DFT results

## chalcopyrite CdGeAs₂ (space group I-42d, no. 122), Mg(Ge), 1 in 8
r²SCAN results
substitution energy: 0.34 eV

## MgAu₂Sn (space group P4/mmm, no. 123), Li(Au), 1 in 16
PBEsol results
density of states within about 0.4 eV of the Fermi level: 0.345 states/eV per atom

## Ga₄Al₃As₇ (space group R3, no. 146), neutral Alᵢ, 42-atom cell, from the pure elements
PET-OMat-S (machine-learned potential) results
defect formation energy: 2.81 eV

## Sc₂SbSe (100) (space group Pnma, no. 62), 13.5 Å film
r²SCAN results
surface energy: 1.23 J/m2

## Mg₃BN₃ (space group P6₃/mmc, no. 194), Sb(B), 1 in 6
GW (G₀W₀@r2SCAN) results
computed widest gap near the Fermi level: 2.353 eV
computed gap between filled and empty levels: 2.353 eV

## As₂PS₆ (space group P-31m, no. 162)
HSE06+D3(BJ) results
density of states within about 0.4 eV of the Fermi level: 0.211 states/eV per atom

## SnCoGe (110) (space group F-43m, no. 216), 14.5 Å film
PBEsol results
remark: doubtful: the k-mesh, or the interpolation on it, may be too coarse
density of states within about 0.2 eV of the Fermi level: 0.608 states/eV per atom

## Y₄CuAg₃Se₈ (space group P3m1, no. 156)
r²SCAN results
volume: 25.5 Å³/atom

## UAs₂ (space group P4/nmm, no. 129)
PBEsol+SOC results
computed band gap: 0.00 eV
expt.: band gap 0 eV (a metal, no gap)

## Ca₂Cu₃Ga (space group P6₃/mmc, no. 194)
HISS results
computed band gap: 0.00 eV

## KV₃Sb₅ (space group P6/mmm, no. 191), neutral Va(Sb) (3-fold site), 27-atom cell
r²SCAN results
density of states within about 0.4 eV of the Fermi level: 0.395 states/eV per atom

## Hf2InTe4 (space group P2/m), Ta substituting for Hf (site 1 of 2), 1 in 8
r²SCAN results
density of states within about 0.4 eV of the Fermi level: 0.365 states/eV per atom

## Pt₄Ni₅ (110) (space group C2/m, no. 12), 6.7 Å film
r²SCAN results
density of states within about 0.2 eV of the Fermi level: 0.769 states/eV per atom
spin polarisation near the Fermi level: -63.21 %
largest spin moment on one atom: 1.092 μB

## 1T-TiS₂, Ce(Ti), 1 in 9
r2SCAN+rVV10 results
substitution energy: -0.23 eV

## ScMoO₄F (space group C2/m, no. 12)
HISS results
remark: doubtful
hole mass (harmonic mean over directions): 3.691 m_e

## 1T-PdTe₂, Ca(Pd), 1 in 9
r2SCAN+SOC results
remark: doubtful: it includes the strain energy of another functional's geometry
substitution energy: -0.45 eV